With PBEsol, we obtain for orthorhombic Ga2AlPAs2 (Imm2, orthorhombic) a lowest q = 0 optical phonon frequency ν_opt (minus sign if imaginary) of 79.07 cm-1. Calculations on Sr2InTaN4 (C2/m) with PET-MAD-S 1.6+D3(BJ) (machine-learned potential) yield a lowest q = 0 optical phonon frequency ν_opt (minus sign if imaginary) of -170.3 cm-1. With LDA, we obtain for trigonal Nb2W (P-3m1, trigonal) a lowest q = 0 optical phonon frequency ν_opt (minus sign if imaginary) of 150.4 cm-1. Calculations on rhombohedral AlIn2ScO6 (R3, rhombohedral) with SevenNet-l3i5+D3(BJ) (machine-learned potential) yield a lowest q = 0 optical phonon frequency ν_opt (minus sign if imaginary) of 142.4 cm-1. With PET-OMAD-S (machine-learned potential), we obtain for tetragonal TiCuKN2 (P-4m2, tetragonal) a lowest q = 0 optical phonon frequency ν_opt (minus sign if imaginary) of 85.10 cm-1. Calculations on tetragonal NbTa2K3Se9 (P4/mmm, tetragonal) with MACE-MPA-0 (machine-learned potential) yield a lowest q = 0 optical phonon frequency ν_opt (minus sign if imaginary) of -66.61 cm-1. In experiments on unstrained Si3N4 (P63/m), the electronic permittivity is 4. With PBEsol, we obtain for willemite-II silicon nitride (-1.5% biaxial strain in the (001) plane) a lowest q = 0 optical phonon frequency ν_opt (minus sign if imaginary) of 268.0 cm-1 and a relative permittivity ε_r (electronic contribution, averaged over directions) of 4.732. With PBE+D3(BJ), we obtain for hexagonal Al2B2N3P (P-6m2, hexagonal) a lowest q = 0 optical phonon frequency ν_opt (minus sign if imaginary) of -26.65 cm-1. Calculations on tetragonal AgPbOF (P4/nmm, tetragonal) with SevenNet-l3i5 (machine-learned potential) yield a lowest q = 0 optical phonon frequency ν_opt (minus sign if imaginary) of -132.6 cm-1. As measured, unstrained CsBr (Pm-3m) has an electronic permittivity of 2.8. With PBEsol, we obtain for B2 cesium bromide (-2.4% biaxial strain in the (110) plane) a lowest q = 0 optical phonon frequency ν_opt (minus sign if imaginary) of 66.38 cm-1 and a relative permittivity ε_r (electronic contribution, averaged over directions) of 3.254. Calculations on trigonal Bi2Au3 (P-3m1, trigonal) with PBEsol yield a lowest q = 0 optical phonon frequency ν_opt (minus sign if imaginary) of 52.61 cm-1. Calculations on tetragonal tungsten trioxide (P4/nmm, tetragonal) (-3% biaxial strain in the (110) plane) with PBE yield a lowest q = 0 optical phonon frequency ν_opt (minus sign if imaginary) of -270.2 cm-1. With PBE, we obtain for YInB2N4 (Cm) (at 5 GPa) a lowest q = 0 optical phonon frequency ν_opt (minus sign if imaginary) of 66.85 cm-1. Calculations on trigonal ZnCaSSe (P3m1, trigonal) with LDA yield a lowest q = 0 optical phonon frequency ν_opt (minus sign if imaginary) of -30.83 cm-1, a relative permittivity ε_r (electronic contribution, averaged over directions) of 5.408 and a long-wavelength refractive index n_∞ averaged over polarisation directions of 2.326. Calculations on orthorhombic HfYNO2 (Pmma, orthorhombic) with MACE-MPA-0 (machine-learned potential) yield a lowest q = 0 optical phonon frequency ν_opt (minus sign if imaginary) of -277.8 cm-1. Calculations on monoclinic ZnHg3S3Se (Pm, monoclinic) with PET-MAD-S 1.6+D3(BJ) (machine-learned potential) yield a lowest q = 0 optical phonon frequency ν_opt (minus sign if imaginary) of 20.48 cm-1. Calculations on γ-gallium selenide (R3m, rhombohedral) (-1% biaxial strain in the (0001) plane) with PBE+D3(BJ) yield a lowest q = 0 optical phonon frequency ν_opt (minus sign if imaginary) of 53.50 cm-1. Calculations on cubic LaSc3N (Pm-3m, cubic) with WC yield a lowest q = 0 optical phonon frequency ν_opt (minus sign if imaginary) of 119.5 cm-1. Calculations on quartz (silica) (P3_121, trigonal) (+1% biaxial strain in the (0001) plane) with non-SCC DFTB (tight binding) yield a lowest q = 0 optical phonon frequency ν_opt (minus sign if imaginary) of 104.4 cm-1. Calculations on WRuC (R3m) with PET-MAD-S 1.6 (machine-learned potential) yield a lowest q = 0 optical phonon frequency ν_opt (minus sign if imaginary) of 152.8 cm-1. Calculations on a two-dimensional structure of CdBr2 (cadmium bromide) (-0.75% biaxial strain in its plane) with PET-OMat-S (machine-learned potential) yield a lowest q = 0 optical phonon frequency ν_opt (minus sign if imaginary) of 69.22 cm-1. Calculations on orthorhombic Zn2NiPd (Pmmm, orthorhombic) (+2.4% shear strain between [100] and [001]) with PET-OMat-S (machine-learned potential) yield a lowest q = 0 optical phonon frequency ν_opt (minus sign if imaginary) of 123.6 cm-1. Calculations on B2 ruthenium aluminide (Pm-3m, cubic) (-0.8% uniaxial strain along [001]) with PBE yield a lowest q = 0 optical phonon frequency ν_opt (minus sign if imaginary) of 308.5 cm-1. With MACE-MPA-0 (machine-learned potential), we obtain for CaC2-type lutetium dicarbide a lowest q = 0 optical phonon frequency ν_opt (minus sign if imaginary) of 296.0 cm-1. With PBEsol, we obtain for rhombohedral GaInO3 (R3c, rhombohedral) a lowest q = 0 optical phonon frequency ν_opt (minus sign if imaginary) of 133.7 cm-1, a relative permittivity ε_r (electronic contribution, averaged over directions) of 4.782 and a long-wavelength refractive index n_∞ averaged over polarisation directions of 2.187. Calculations on Be2AlN2Cl (P-6m2) with SevenNet-l3i5+D3(BJ) (machine-learned potential) yield a lowest q = 0 optical phonon frequency ν_opt (minus sign if imaginary) of -30.31 cm-1. With MACE-MPA-0 (machine-learned potential), we obtain for BaIn2HfO6 (P4/mmm) a lowest q = 0 optical phonon frequency ν_opt (minus sign if imaginary) of -248.3 cm-1. With PBEsol, we obtain for orthorhombic ScLiSTe (Pmm2, orthorhombic) a lowest q = 0 optical phonon frequency ν_opt (minus sign if imaginary) of 74.57 cm-1. Calculations on CsCl-type ScMg (-1% uniaxial strain along [110]) with LDA yield a lowest q = 0 optical phonon frequency ν_opt (minus sign if imaginary) of 276.1 cm-1. Calculations on CuPt-ordered Ga0.5Al0.5As (-3% uniaxial strain along [1-100]) with GFN1-xTB (tight binding) yield a lowest q = 0 optical phonon frequency ν_opt (minus sign if imaginary) of 39.88 cm-1. Calculations on hexagonal GaIn2AlO6 (P-6m2, hexagonal) with PBE yield a lowest q = 0 optical phonon frequency ν_opt (minus sign if imaginary) of 85.64 cm-1. Calculations on tetragonal PbSi4Ge5 (I-4m2, tetragonal) with SevenNet-0 (machine-learned potential) yield a lowest q = 0 optical phonon frequency ν_opt (minus sign if imaginary) of 27.10 cm-1.